Calculated properties

Cd3Se2Te [P3m1], -1.5% biaxial strain in the (0001) plane by MGGAC -> calculated smallest direct gap 1.257 eV
NaAg2InCl6 [R3], -1.5% biaxial strain in the (0001) plane by HISS -> calculated smallest direct gap 4.058 eV
MgZnO2 [I4_1/amd], at 7.5 GPa by TPSSh -> calculated smallest direct gap 4.468 eV [experimental value: MgZnO2 (alloy, P63mc): band gap 4.5 eV (film)]
Ba3HfZrTiO9 [P3m1], +2% biaxial strain in the (0001) plane by M06-SX -> calculated smallest direct gap 4.637 eV
AlN [Fm-3m], -0.5% biaxial strain in the (001) plane by WC -> calculated smallest direct gap 5.599 eV [experimental value: AlN (F-43m): smallest direct gap 5.93 eV (film, spectroscopic ellipsometry)]
Ba2YAg5S6 [C2/m], +1% biaxial strain in the (010) plane, other dimensions held by r2SCAN0 -> calculated smallest direct gap 3.243 eV
Ba3MgN2O [P4/mmm] by GW (G0W0@HSE06) -> calculated smallest direct gap 1.099 eV
BaCdF4 [Cmcm], on the lattice of BaMgF4 by r2SCAN+D3(BJ) -> calculated smallest direct gap 4.712 eV
LaAlIn2O6 [R-3] by QSGW -> calculated smallest direct gap 5.477 eV
MgZn3S2Se2 [P3m1], on the lattice of CdZn3S2Se2 by AM05+U -> calculated smallest direct gap 1.858 eV
Mg2PN3 [Cmc21], -1% uniaxial strain along [001] by SOGGA11-X -> calculated smallest direct gap 8.046 eV
ZnS [R3m], +3% biaxial strain in the (0001) plane by r²SCAN -> calculated smallest direct gap 2.440 eV [experimental value: unstrained ZnS (zincblende, F-43m): band gap 3.66 eV (300 K)]
SnSi3 [P-4m2], at 1 GPa by PBE0 -> calculated smallest direct gap 1.722 eV
perovskite KTaO3, +2% uniaxial strain along [111] by GLLB-SC -> calculated smallest direct gap 4.884 eV [experimental value: unstrained KTaO3 (Pm-3m): smallest direct gap 4.15 eV (295 K, spectroscopic ellipsometry)]
ceria (CeO2) [Fm-3m], +1.5% uniaxial strain along [001] by HSE -> calculated smallest direct gap 3.599 eV [experimental value: unstrained CeO2 (cubic fluorite, Fm-3m): smallest direct gap 3.27 eV (powder, UV-vis absorption)]
AuAlS2 [I-42d] by HSE -> calculated smallest direct gap 1.928 eV